DFT results

| Formula | Symmetry | System | expt. | Method | Remark | Result |
|---|---|---|---|---|---|---|
| zeta′-Ag₂Ga | - | - | - | PET-OMat-S (machine-learned potential) | - | cell volume per atom 17.3 Å³/atom |
| SnSi₅C₃Ge₃ | Cm, no. 8 | - | - | r²SCAN | - | a 19.71 Å; lattice parameter b 3.137 Å; cell length c 6.177 Å; crystal density 4.471 g/cm³; avg. NN distance rNN 2.045 Å; β angle of the conventional unit cell 93.94 degrees |
| Sc3GaN4 | P4/mmm | - | - | PET-OMat-S (machine-learned potential) | without LO-TO splitting | ω_max(Γ) 659 cm^-1 |
| WMo₃S₈ | Cm, no. 8 | -1% [010] uniaxial strain | - | PBE+D3(BJ) | - | E_strain 1.321 meV atom⁻¹; stress along the uniaxial loading direction (positive for tension) -2.312 GPa |
| RuNiSi₄ | R-3m, no. 166 | external pressure of 2.5 GPa | - | PET-OMAD-S (machine-learned potential) | - | cell volume per atom 13.7 Å³/atom |
| tausonite (SrTiO₃) | - | (001) plane strained biaxially by -2% | unstrained SrTiO3 (Pm-3m): smallest direct gap = 3.74 eV (photoelectrolysis quantum efficiency) | HSE | - | calculated Eg (direct) 3.702 eV |
| Rb4Pd3Ni3S8 | C2 | +2% biaxial strain in the (001) plane, other dimensions held | - | GGA-PBEsol | - | calculated Eg (direct) 0.849 eV |
| Ta2NbRu3 | P4/mmm | +1.5% shear strain between [100] and [001] | - | GGA-PBEsol | - | avg. NN distance rNN 2.673 Å; shortest bond length from Ru to its first coordination sphere 2.627 Å; longest Ru bond length in the first coordination shell 3.207 Å |
| KNaFeF4 | I4mm | at 6 GPa | - | GGA-PBEsol | - | highest spin moment of any atom 3.213 Bohr magnetons |
| AuPd₂Ge | Fm-3m, no. 225 | - | - | GGA-PBE | - | E_form -0.22 eV atom⁻¹ |
| C | R-3m, no. 166 | +2% biaxial (0001) strain at constant perpendicular cell length | unstrained C (diamond, Fd-3m): highest zone-centre phonon = 1332 cm⁻¹ (single crystal, T2g, Raman) | GFN1-xTB (tight binding) | without LO-TO splitting | ω_max(Γ) 1381 cm^-1 |
| YSc3Ni4Sb4 | P-43m | at 12 GPa | - | MACE-MPA-0 (machine-learned potential) | - | cell volume per atom 18.0 Å³/atom |
| BiSbSe3 | R3m | at 2 GPa | - | r²SCAN | - | cell volume per atom 25.9 Å³/atom |
| CrOBr | - | isolated sheet | - | r²SCAN | - | net spin moment 1.00 μB/atom |
| WTi2VO8 | C222 | +3.6% uniaxial strain along [010] | - | SCAN | - | net spin moment 0.24 μB/atom |
| Mo | Im-3m, no. 229 | - | - | WC | - | N(E) within ~0.2 eV of EF 0.616 states/eV per atom; mean Fermi speed 8.058 10⁵ m/s |
| WMoS4 | R3m | -1.5% uniaxial strain along [1-100] | - | GFN1-xTB (tight binding) | doubtful: it relaxed to a cell whose proportions differ from the given one's by over 8% | E_strain 2.145 meV atom⁻¹; stress along the uniaxial loading direction (positive for tension) -2.673 GPa |
| cubic GeSe | - | (001) plane strained biaxially by +3% | unstrained GeSe (Pnma): volume = 22.57 Å³/atom (diffraction) | MACE-MPA-0 (machine-learned potential) | - | cell volume per atom 23.9 Å³/atom |
| SnGa4Se7 | Pc | - | - | r²SCAN | doubtful | directional harmonic mean hole mass ⟨1/mh*⟩⁻¹ 1.678 mₑ |
| V₂CO | R-3m, no. 166 | (0001) plane strained biaxially by +2% | - | r²SCAN | - | calculated electronic band gap 0.00 eV |
| t-HfO₂ | - | (001) plane strained biaxially by -0.5% | unstrained HfO2 (P21/c): volume = 11.53 Å³/atom (diffraction) | GGA-PBE | - | cell volume per atom 11.2 Å³/atom |
| rock-salt VO | Fm-3m | - | density = 5.758 g/cm³, a = 4.08 Å | r²SCAN | not the ground state; doubtful | crystal density 6.129 g/cm³; avg. NN distance rNN 2.085 Å; a 4.171 Å; mean O-site bond distance (CN = 6) 2.085 Å |
| Ga₂InAsSb₂ | P3m1, no. 156 | - | - | revPBE | - | N(E) within ~0.2 eV of EF 0.074 states/eV per atom |
| CoNiO₂ | R-3m, no. 166 | (11-20) plane strained biaxially by +2.4% | - | GGA-PBEsol | - | N(E) within ~0.2 eV of EF 0.646 states/eV per atom; mean Fermi speed 1.351 10⁵ m/s; spin polarisation in the vicinity of the Fermi level -97.56 %; highest spin moment of any atom 2.377 Bohr magnetons |